DFT results

## Rh5Ni in Cmmm
BEEF-vdW results
E_form: 0.0 eV per atom

## strontium magnesium oxide SrMg4O5 in C2/m, +3% equibiaxial strain in (001)
r2SCAN meta-GGA results
calculated minimum direct band gap: 4.160 eV

## barium palladium gallium arsenide Ba2Pd6GaAs in R-3m, -1.5% axial strain along [0001] at fixed cross-section
GGA-PBEsol results
remark: doubtful: the average over energy may be far from the value at the Fermi level itself, and can even change the other way
D(E) averaged from about 0.2 eV below to about 0.2 eV above E_F: 0.310 states/eV per atom

## CaRuNi3O8 in R-3m, on the lattice of BaRuNi3O8
GGA-PBEsol results
D(E) averaged from about 0.4 eV below to about 0.4 eV above E_F: 0.694 states/eV per atom
spin polarization ratio near the Fermi energy: -0.54 %
maximum site-projected spin moment: 0.945 μ_B

## intermetallic CrRh5 in P4/mmm, uniaxial strain ∥ [100]: -1.2%
PET-OMat-S (machine-learned potential) results
total energy per atom referenced to zero strain: 2.502 meV per atom
uniaxial stress σ (positive in tension): -4.987 GPa

## vanadium molybdenum oxide V2MoO8 in P1, Cm configuration
r2SCAN meta-GGA results
crystal density: 3.798 g cm⁻³
average nearest-neighbor distance ⟨d_NN⟩: 1.711 Å

## HgCdSTe in P3m1
PET-MAD-S 1.6 (machine-learned potential) results
single-crystal elastic constant C44: 10.45 GPa
ν (Hill average): 0.372
longitudinal wave speed c_L in a polycrystal: 3.131 km/s
polycrystalline transverse sound velocity: 1.415 km/s
Debye temperature from elastic constants: 152.4 K

## CuSbTe2 in Amm2
r2SCAN meta-GGA results
average volume per atom: 25 A^3/atom

## magnesium cadmium zinc sulfide MgCd3Zn6S10 in Pm
OFR2 results
remark: doubtful: it includes the strain energy of another functional's geometry
E_form: -0.9 eV per atom

## TiPt3Li2 in Cmmm
HSE06 hybrid DFT results
remark: without LO-TO splitting
highest phonon wavenumber at q = 0 (without LO–TO splitting): 466 cm⁻¹

## barium silver aluminum fluoride BaAgAlF6 in P312, at 6 GPa
mTASK results
median of the optical transition energies: 19.86 eV

## Hg2AlBi5 in Cm
GGA-PBEsol results
remark: doubtful: the result may have an error that comes from the set-up or the analysis
lattice constant a: 9.629 Å
lattice parameter c: 6.807 Å
angle between the a and c axes of the conventional cell: 132.9 °

## intermetallic CoAuCu4Sn6 in P-3m1
MACE-MPA-0 (machine-learned potential) results
remark: without LO-TO splitting
highest phonon wavenumber at q = 0 (without LO–TO splitting): 204 cm⁻¹

## B1 InP
GGA-PBEsol results
average volume per atom: 20 A^3/atom
experiment: InP (F-43m): volume = 25.27 Å³/atom (diffraction)

## intermetallic CoNi3Cu4 in P-4m2
PBEsol+DMFT results
maximum long-time d-shell magnetic moment in the paramagnetic phase: 1.407 μ_B
maximum short-time (τ = 0) d-shell moment: 1.750 μ_B
quasiparticle mass renormalization: 3.968

## intermetallic CePd2Al3In5 in Cm, -3% equibiaxial strain in (100)
GGA-PBEsol results
maximum first-shell bond length around aluminum: 2.989 Å
strain component in the direction normal to (100): 3.710 %